First-principles data

formula, space group, case, method, remark, calculated VBM–CBM gap [eV], experiment
HfCrRuAl, #216, "(110) surface, 15.4 Å film", PBEsol, -, 0.00, -
LuCuO3, #62, "(100) surface, 6.1 Å film", r²SCAN, -, 0.51, -
LiMg2Ni3H9, #164, -, PBEsol, -, 0.00, -
Ti3CoSi2, Pnnm, "(100) surface, 12.6 Å film", AM05, -, 0.00, -
B20 NiSi, P213, "(001) surface, 8.9 Å film", LDA, -, 0.00, "bulk NiSi (Pnma): band gap = 0 eV (a metal, no gap)"
Ta4FeZn, #124, "(101) surface, 5.8 Å film", HSE12, -, 0.00, -
Ti3Te, -, "(111)-oriented film, about 7 Å thick, with Sn for the outermost Ti", HSE06, -, 0.00, -
ferroelectric orthorhombic HfO2, -, "(110) surface, 7.2 Å film", HISS, -, 5.95, bulk HfO2 (phase not stated): band gap = 5.8 eV
Pb2CdHgSn4Se8, #10, -, LAK, -, 0.00, -
Ti4Co3NiSi4, #6, -, r²SCAN, -, 0.00, -
AcLaS4, #8, -, HISS+SOC, -, 3.44, -
V11Mo, #71, "(001) surface, 12.6 Å film", HSE06, -, 0.00, -
HfTaSi, I4/mmm, "(001) surface, 21.7 Å film", HSE06, -, 0.00, -
Ru5Ni, #155, -, HSE06, -, 0.00, -
IrPt3, #221, -, HSE06, -, 0.00, -
TiNi5, #216, -, HSE06, -, 0.00, -
Cs3Na5Te8, #8, -, evGW0@PBEsol, "doubtful: the cells may differ in a second way, such as a distortion that only some of them made, so their differences needn't come from the stated change", 1.47, -
BaNiGe, -, "(001)-oriented film, about 8 Å thick (on the ordered crystal's own axes), with Si for the outermost Ge", HSE06, -, 0.00, -
Co3Cu, #166, -, HISS, -, 0.00, -
Ca2YAu2AgIn3, #38, "(010) surface, 13.5 Å film", HSE06, -, 0.00, -
CsRbPdH2, #63, -, SCAN, -, 1.48, -
NiCl2, #186, "two-dimensional crystal, 2 layers", GW (G0W0 from r2SCAN), -, 5.24, bulk NiCl2 (R-3m): band gap = 4.7 eV
Cd2HgZn2Se5, #160, "(11-20) surface, 8.3 Å film", HSE06, -, 2.12, -
Y3PBi2, #164, "(10-10) surface, 14.6 Å film", PBEsol, -, 0.00, -
UIrSi3, I4mm, -, MS0, -, 0.00, "band gap = 0 eV (a metal, no gap)"
In2BiTe, #63, -, HSE06, -, 0.00, -
Cs3H2F, Immm, "(001) surface, 19.6 Å film", HSE06, -, 2.94, -
Cs3K3As2, #166, -, HSE06, -, 0.00, -
Ge2Si, #5, -, HSE06, -, 1.28, -
Pd4Ag3Ga, #139, "(100) surface, 4.2 Å film", HSE06, -, 0.00, -
IrRhZnSn, #216, "(110) surface, 6.6 Å film", PBEsol, -, 0.00, -
GeAs2Te4, #166, -, HISS, -, 0.56, -